- CaZn₂As₂ in P3̄m1: r2SCAN calculated Eg (direct) 0.859 eV
- tetragonal PbTiO3 in P4mm: PW91 calculated Eg (direct) 2.223 eV
- Rb₂HgF₄ in I4/mmm: LDA (VWN) calculated Eg (direct) 3.224 eV
- zinc-blende copper monochloride, +0.75% equibiaxial strain in (110): PBE+D3(BJ) calculated Eg (direct) 0.568 eV; vs experiment: unstrained CuCl (F-43m): band gap = 3.31 eV
- CdI2-type magnesium dibromide in P3̄m1, +1% equibiaxial strain in (0001): GW (G0W0@PBE) calculated Eg (direct) 6.298 eV; vs experiment: unstrained MgBr2 (P-3m1): band gap = 8.2 eV
- MgZn₂O₃ in P3̄m1, pressurized to 3 GPa: HSEsol calculated Eg (direct) 3.502 eV; vs experiment: MgZn2O3 (alloy, P63mc): band gap = 3.99 eV (film, optical transmission)
- ScInAl₂O₆ in P3̄m1: HSE06 calculated Eg (direct) 4.554 eV
- LuNaAsCl, 2D sheet: PBE0@PBE calculated Eg (direct) 2.038 eV
- Pb₂GeS₃ in P3̄m1: PBE calculated Eg (direct) 0.264 eV
- antifluorite dipotassium selenide, in the unit cell of K₂S: PBEsol0 calculated Eg (direct) 4.057 eV
- CdPbSSe in R3m: PBE calculated Eg (direct) 0.894 eV
- Sr₂ZrSnO₆ in P4/m, +2% biaxial strain in (001), no Poisson relaxation: PBEsol calculated Eg (direct) 3.569 eV